Simulation summary

rhombohedral La4Zn2Mg [R-3m]
functional: PET-MAD-S 1.6 (machine-learned potential)
E_form: -0.18 eV per atom

tetragonal Hf4Cu3 [I4/mmm]
functional: DFT-PBEsol
volume per atom: 17.0 Å3/atom

rhombohedral LaAlO3 [R-3c]
functional: DFT (r2SCAN)
remark: doubtful: the cell is unstable against strain in DFT
stiffness matrix element C44: 110.2 GPa
isotropic Poisson ratio (VRH): 0.315
longitudinal wave velocity of the polycrystalline aggregate: 6.962 km/s
transverse sound velocity vt of the polycrystalline aggregate: 3.620 km/s
Debye temperature (elastic): 544.3 K
experiment: C44 121 GPa (Brillouin scattering and ultrasound)

monoclinic PbSn4HgSe6 [P2/m], +1% biaxial strain in the (010) plane
functional: DFT (r2SCAN)
unit-cell edge length a: 7.431 Å
b-axis lattice constant: 4.207 Å
lattice parameter c: 10.48 Å
density: 6.873 g/cm^3
mean nearest-neighbour distance: 2.957 Å
min. Pb–1NN distance: 3.039 Å

orthorhombic Zr2Ag2In3Sn [Fmmm]
functional: vdW-DF-cx
remark: doubtful: it includes the strain energy of another functional's geometry
E_form: -0.31 eV per atom

tetragonal ZrPt5Ag2 [I4/mmm]
functional: EAM (force field)
G_VRH: 28.51 GPa
E_Hill: 80.66 GPa
stiffness matrix element C11: 184.4 GPa
stiffness matrix element C12: 150.4 GPa
stiffness matrix element C13: 145.5 GPa
stiffness matrix element C33: 169.9 GPa

cubic Kr (krypton) [Fm-3m]
functional: HSE06+D3
unit-cell edge length a: 6.021 Å
density: 2.550 g/cm^3
mean nearest-neighbour distance: 4.258 Å
min. Kr–1NN distance: 4.258 Å
longest Kr–neighbour distance in the first coordination sphere: 4.258 Å
experiment: a = 5.71 Å (fcc); Kr (solid, Fm-3m): density 2.82 g/cm³ (116 K, at the melting point)

monoclinic BeCdHgTe3 [Cm]
functional: DFT (LDA)
direction-averaged hole mass mh (harmonic mean): 0.130 m₀

tetragonal NaAlSiS4 [I-4]
functional: hybrid DFT (HSE06)
density: 2.066 g/cm^3
mean nearest-neighbour distance: 2.234 Å
unit-cell edge length a: 6.140 Å
lattice parameter c: 8.798 Å
average nearest-neighbor distance at the 4-coordinate Na site: 2.742 Å

triclinic C6H8B2O4 [P-1], +1.2% biaxial strain in the (010) plane
functional: HSE06+D3
volume per atom: 9.0 Å3/atom
experiment: unstrained C6H8B2O4 (P-1): volume 9.30 Å³/atom (293 K, diffraction)

monoclinic NaGaCr2O8 [C2/m], +2.4% biaxial strain in the (100) plane
functional: hybrid DFT (HSE06)
volume per atom: 14.0 Å3/atom

monoclinic Y2WMoGe2C [Cm], -1.5% uniaxial strain along [001]
functional: DFT (r2SCAN)
volume per atom: 18.0 Å3/atom